First-principles data

At the DFT-r2SCAN level, Y3AlN4 (Pm) shows a density of 4.633 g/cm³, a mean distance to the nearest neighbour of 2.087 Å, a lattice constant a of 5.090 Å, a lattice constant b of 3.725 Å, a lattice constant c of 6.611 Å and a β of the conventional cell of 90.04 °. According to rigid-ion Morse (force field), Mg2Zn3O5 (magnesium zinc oxide) (R3m) (ε_[0001] = -2%, uniaxial) has an energy relative to the unstrained cell of 2.404 meV/atom and a uniaxial stress, positive in tension of -3.167 GPa. According to DFT-PBEsol, HfZrO4 (HZO) (P-4m2) (under uniaxial strain of +3.6% in the [001] direction, other dimensions fixed) has a mean distance to the nearest neighbour of 2.056 Å, a shortest distance from O to its first shell of neighbours of 2.050 Å and a longest distance from O to its first shell of neighbours of 2.062 Å. At the SevenNet-0 (machine-learned potential) level, NiCO3 (R-3c) (+1% biaxial strain in the (0001) plane) shows an energy relative to the unstrained cell of 1.601 meV/atom and a mean in-plane stress, positive in tension of 2.765 GPa. At the RPBE level, MnFe2Ni9 (P-3m1) shows a net magnetic moment of 1.24 μB/atom. At the DFT-PBE level, HfTa5N6 (hafnium tantalum nitride) (P-6m2) shows a formation energy of -1.14 eV/atom. According to DFT-PBE, MgScS2I (I-4m2) (keeping the MgScSe2I lattice) (remark: doubtful; without LO-TO splitting) has a highest zone-center phonon frequency of 285 cm-1. At the DFT-PBEsol level, Zr3O (R-3c) (remark: doubtful) shows a density of states within about 0.2 eV of the Fermi level of 0.448 states/eV per atom. According to GFN1-xTB (tight binding), willemite-II silicon nitride (I-43d) (ε_[111] = -1%, uniaxial) has a volume of 10.4 Å³/atom. In the lab, unstrained Si3N4 (P63/m) shows a volume of 10.40 Å³/atom (295 K, diffraction). At the DFT-r2SCAN level, YAl5N6 (yttrium aluminum nitride) (P-3m1) (P = 4 GPa) shows a change in volume of -1.563 %. At the DFT-HSE06 level, a free-standing 2D crystal of WSeTe (in-plane uniaxial ε = +2%, ⊥ shortest lattice translation, other dimensions kept constant) shows a theoretical smallest direct gap of 1.835 eV. According to r2SCAN+D3(BJ)-ATM, Li2H6SeSO10 (P1) (remark: doubtful: this method may have relaxed the cell to another structure than the given one) has a volume of 9.4 Å³/atom.